First-principles data

formula; space group; system; observed; functional; remark; result
ordered Zr₀.₅Ti₀.₅Au₄; P4/m; -; -; HISS+SOC; -; "electronic density of states near the Fermi level (within about 0.4 eV) 0.325 states/eV per atom; ΔE_mix vs. I4/m TiAu₄ and I4/m ZrAu₄ 1.965 meV/atom"
Mg3V2O8; Cmce; +1.5% biaxial strain in the (100) plane, other dimensions held; -; DFT (PBEsol); -; "E_strained − E_unstrained 4.285 meV/atom; average in-plane stress (σxx + σyy)/2 (tensile > 0) 4.026 GPa"
CSe; P213; -; -; vdW-DF-C09; without LO-TO splitting; highest-frequency Γ mode without LO–TO splitting 780 cm^-1
Hf₃BN₂; Immm; -; -; CHGNet 0.3.0 (machine-learned potential); -; min. optical phonon freq. at Γ (imag. as negative) 84.44 cm^-1
Mg₂Hg₂ZnS₅; R3m; -; -; DFT (PBEsol); -; average volume per atom 23 Å³ per atom
Y₂Sc₂InN₅; R3m; -; -; DFT (PBEsol); -; min. optical phonon freq. at Γ (imag. as negative) 86.29 cm^-1
In2O3; P63/mmc; -; In2O3 (R-3c): volume = 12.61 Å³/atom (diffraction); MS-PBEl; -; average volume per atom 14 Å³ per atom
AlB2-type VB₂; P6/mmm; +3% uniaxial strain parallel to [0001]; -; DFT (LDA); -; "electronic density of states near the Fermi level (within about 0.2 eV) 0.428 states/eV per atom; average Fermi velocity 4.767 10⁵ m/s; E_strained − E_unstrained 9.846 meV/atom; uniaxial stress (tension positive) 13.93 GPa"
PtAg₂CuAl₄; P3m1; -; -; DFT (r2SCAN); -; formation energy -0.3 eV per atom
CrNi₅; Cmmm; -; -; DFT (r2SCAN); -; "electronic density of states near the Fermi level (within about 0.2 eV) 1.034 states/eV per atom; spin polarization near the Fermi level 6.37 %; maximum spin magnetic moment on a single atom 2.488 μ_B"
CrPd₃; Pm-3m; constrained to the CrRh₃ lattice; -; DFT (r2SCAN); -; "mean distance to the closest neighbouring atom 2.676 angstrom; mean bond length between the Pd site and its 12 nearest neighbours 2.676 angstrom"
LuCu4In; F-43m; -; -; PET-MAD-S 1.6 (machine-learned potential); -; average volume per atom 15 Å³ per atom
Ba₂Ag₅BiSe₂S₄; C2/m; -; -; DFT (PBEsol); -; compression modulus 58 GPa
Sc₄MoAl₃; I4/mmm; -; -; HISS; -; electronic density of states near the Fermi level (within about 0.2 eV) 0.295 states/eV per atom
Sn3Pb2S2Se3; Imm2; -; -; DFT (r2SCAN); doubtful: the cell and its end members may not have kept one structure; ΔE_mix vs. Immm Pb₅S₂Se₃ and Immm Sn₅S₂Se₃ 1.007 meV/atom
CdRuPdIn; F-43m; -; -; DFT (PBEsol); without LO-TO splitting; highest-frequency Γ mode without LO–TO splitting 187 cm^-1
chalcopyrite CdGeAs₂; -; shear strain of +3.6% between the [001] and [110] directions; -; DFT (r2SCAN); -; "E_strained − E_unstrained 4.306 meV/atom; shear stress component 1.504 GPa"
HfSi₂GeO₈; Cmm2; -; -; DFT (LDA); -; calculated VBM–CBM gap 2.6 eV
Ba3Zn3AsP2H3; R3; -; -; DFT (r2SCAN); -; mh* (harmonic average over directions) 1.109 m0
NaNCO; R3m; -; volume = 13.93 Å³/atom (diffraction); DFT (r2SCAN); -; average volume per atom 14 Å³ per atom
Zr2N2Se; P63/mmc; +1% biaxial strain in the (0001) plane; -; PET-OMAD-S+D3(BJ) (machine-learned potential); -; min. optical phonon freq. at Γ (imag. as negative) 77.62 cm^-1
Cd₅HgS₄Se₂; P-3m1; -; -; PET-OMAD-S (machine-learned potential); -; average volume per atom 21 Å³ per atom
Al₂B₄N₅Sb; R3; -; -; DFT (r2SCAN); -; compression modulus 177 GPa
KAuO₂; Cmcm; (001) in-plane biaxial strain of -1.5%; -; HSE06+BSE; -; binding energy Eb of the lowest-energy direct exciton 2.250 eV
MgHgCd2Te4; Cm; -; -; DFT (LDA); -; calculated VBM–CBM gap 0.7 eV
NaCuHgGeSSe₃; P1; -; -; hybrid DFT (HSE06); -; calculated VBM–CBM gap 1.0 eV
Au₅Cd; P-62m; -; -; hybrid DFT (HSE06); doubtful: it includes the strain energy of another functional's geometry; formation energy -0.1 eV per atom
LaAu₂Sn₂; I4/mmm; constrained to the LaAu₂Ge₂ lattice; -; DFT (PBEsol); -; min. optical phonon freq. at Γ (imag. as negative) -54.15 cm^-1
RbCa₂O₆At; R-3; -; -; DFT (r2SCAN); without LO-TO splitting; highest-frequency Γ mode without LO–TO splitting 682 cm^-1
chalcopyrite CuGaSe₂; -; -; volume = 21.76 Å³/atom (293 K, diffraction); r²SCAN+D3(BJ)-ATM; -; average volume per atom 22 Å³ per atom
MoAs₂; P-6m2; constrained to the CrAs₂ lattice; -; DFT (r2SCAN); -; electronic density of states near the Fermi level (within about 0.2 eV) 0.064 states/eV per atom
Ti₂AlN; R3m; -; Ti2AlN (MAX phase, P63/mmc): band gap = 0 eV (a metal, no gap); BLYP; -; calculated VBM–CBM gap 0.0 eV